At the DFT-HSE06 level, InGa<sub>2</sub>AlAs<sub>4</sub> in #8 (+0.75% uniaxial strain parallel to [001]) shows a calculated band gap of 1.49 eV. At the DFT-PBEsol level, Ni (-0.75% (111) biaxial strain) shows a calculated band gap of 0.00 eV. In experiments on unstrained Ni (Fm-3m), the band gap is 0 eV (a metal, no gap). According to DFT-r2SCAN, LuYAl₂O₆ in R32 has a calculated band gap of 5.96 eV. According to GW (G₀W₀@LDA), SnSiO<sub>4</sub> in #65 (-1% uniaxial strain parallel to [100]) has a calculated band gap of 3.95 eV. At the DFT-PBEsol level, LiSbHf<sub>2</sub>O<sub>6</sub> in #121 (at 2 gigapascals) shows a calculated band gap of 1.78 eV. At the PBEsol+D3 level, Cu2InAlSe4 in P-3m1 (+2.25% uniaxial strain along [11-20], other dimensions held) shows a calculated band gap of 0.64 eV. At the PBE0@PBE level, Ca<sub>6</sub>P<sub>3</sub>Br<sub>2</sub>Cl in #157 shows a calculated band gap of 3.46 eV. According to DFT (LDA), CdZnSeTe in #6 has a calculated band gap of 0.33 eV. According to AM05, Sn<sub>2</sub>GeTe<sub>3</sub> in #164 (remark: doubtful: the gap is so narrow that the bands may be crossed or inverted) has a calculated band gap of 0.03 eV. At the PBE0 level, Ba<sub>4</sub>Nb<sub>2</sub>O<sub>9</sub> in #176 (+2.4% (0001) biaxial strain) shows a calculated band gap of 5.91 eV. According to DFT (LDA), Sr<sub>3</sub>Ru<sub>2</sub>S<sub>7</sub> in #12 (at 1 gigapascals) has a calculated band gap of 0.00 eV. At the DFT-HSE06 level, PbMg<sub>2</sub>Se<sub>3</sub> in #164 shows a calculated band gap of 1.63 eV. At the DFT (LDA) level, cristobalite-like GeSe<sub>2</sub> in #122 shows a calculated band gap of 0.98 eV. Experimentally, GeSe2 (amorphous) has an optical gap of 2.24 eV (298 K, approximate). At the HSE06+D3(BJ) level, Na<sub>4</sub>LiF<sub>5</sub> in #139 shows a calculated band gap of 8.24 eV. At the DFT-PBE level, fluorite-type CoSi2 in Fm-3m (+1.5% biaxial strain in the (001) plane, other dimensions held) shows a calculated band gap of 0.00 eV. According to LAK, BaSrNBr in #160 (uniaxial [0001] strain of +2.4%, laterally clamped) has a calculated band gap of 1.95 eV.